Simulation summary

Within PBE, L10 MnNi (P4/mmm, No. 123) is found to have a mean atomic volume of 12 Å³ per atom. Experiment gives it a volume of 11.89 Å³/atom (diffraction). Within PBE, β-trigermanium tetranitride (P6_3/m, No. 176) is found to have a formation enthalpy of 0.0 eV atom⁻¹. In the lab, Ge3N4 (phase not stated) shows a formation enthalpy of -61.9 kJ/mol (298 K). AgAuNiPb (R-3m, No. 166) (under an applied pressure of 5 GPa) was studied in r2SCAN, where its density of electronic states g(E) within roughly 0.2 eV on either side of the Fermi level equals 0.408 states/eV per atom. Within PBEsol+SOC, RhTi (Pm-3m, No. 221) (using the FeRh cell parameters) is found to have a density of electronic states g(E) within roughly 0.2 eV on either side of the Fermi level of 1.286 states/eV per atom and a ⟨v_F⟩ of 3.675 10⁵ m/s. Within HSE06@PBE, CdS3Zn2 (P3m1, No. 156) is found to have a calculated VBM–CBM gap of 2.6 eV. ordered TiSi0.5Ge0.5 (Pmma, No. 51) (+4.5% biaxial (100) strain at constant perpendicular cell length) was studied in PBEsol, where its calculated VBM–CBM gap equals 0.0 eV. Within CHGNet 0.3.0 (machine-learned potential), yttrium orthotantalate (YTaO4) (P2_1, No. 4) ((010)-plane biaxial strain: -0.5%) is found to have a mean atomic volume of 12 Å³ per atom. When unstrained YTaO4 (P2/c) is measured, the volume is 12.21 Å³/atom (diffraction). Within LDA, ordered GaP0.5As0.5 (P3m1, No. 156) is found to have a bulk modulus of 82 GPa. Within PBE+D3(BJ), BGaNP (P-6m2, No. 187) ((0001)-plane biaxial strain: -1%) is found to have a lowest optical phonon frequency at Γ (imaginary shown as negative) of 22.24 cm^-1. Within r2SCAN, Ba2VO3F (P4/nmm) is found to have a magnetization M of 0.3 Bohr magnetons per atom. Within r2SCAN+D3(BJ), Li3Ag (Fm-3m) is found to have a bulk modulus of 28 GPa. Ag5InSbSn (Pmm2, No. 25) ((001)-plane biaxial strain: -3%) was studied in PBEsol, where its calculated VBM–CBM gap equals 0.0 eV. Li8HfO6 (R-3) (+3% uniaxial strain along [0001]) was studied in PBE (remark: doubtful), where its conduction-band effective mass equals 0.67 m0. Within PBE, VNb5N6 (P-6m2) (+2% biaxial strain in the (11-20) plane, other dimensions held) is found to have an average distance from each atom to its closest neighbor of 2.207 angstrom, a minimum first-shell coordination distance d_min of V of 2.148 angstrom and a longest V–X distance (X = first-shell neighbor) of 2.181 angstrom. MnFe2Co (Pmmm) was studied in SCAN (remark: doubtful: it includes the strain energy of another functional's geometry), where its formation enthalpy equals 0.0 eV atom⁻¹. Within r2SCAN+D3(BJ), CuPt-ordered In0.5Al0.5P (R3m, No. 160) is found to have an energy relative to the ordered P-4m2 structure of 15.44 meV atom⁻¹. Within LDA, MgTi11Si8 (P4/m) (-0.8% biaxial strain in the (001) plane) is found to have a density of electronic states g(E) within roughly 0.4 eV on either side of the Fermi level of 0.748 states/eV per atom. Ti3NiSi4 (Pmc21) was studied in PBE, where its longest Si–X distance (X = first-shell neighbor) equals 2.793 angstrom. ordered Cd0.5Hg0.5Ac2Ge (R-3m, No. 166) was studied in r2SCAN+rVV10, where its density of electronic states g(E) within roughly 0.2 eV on either side of the Fermi level equals 0.839 states/eV per atom. Co6Ge3Si3Zr (P-6m2, No. 187) ((0001)-plane biaxial strain: +1.6%) was studied in r2SCAN (remark: doubtful: the average over energy may be far from the value at the Fermi level itself, and can even change the other way), where its density of electronic states g(E) within roughly 0.4 eV on either side of the Fermi level equals 0.554 states/eV per atom. NiCl2 (P-3m1) (at 3 GPa) was studied in LDA, where its magnetization M equals 0.7 Bohr magnetons per atom. Within LDA, a two-dimensional structure of NbReS6W (+1% in-plane uniaxial strain perpendicular to the shortest lattice vector, other dimensions fixed) is found to have a VBM depth below vacuum of 6.0 eV. Within rigid-ion Morse (force field), ordered Mg0.5Zn0.5O (R-3m, No. 166) ((0001)-plane biaxial strain: +0.8%) is found to have a strain energy E_s of 1.343 meV atom⁻¹ and a ⟨σ_∥⟩ (tension positive) of 2.858 GPa. HgPb2S3 (Immm, No. 71) was studied in LDA, where its formation enthalpy equals -0.4 eV atom⁻¹.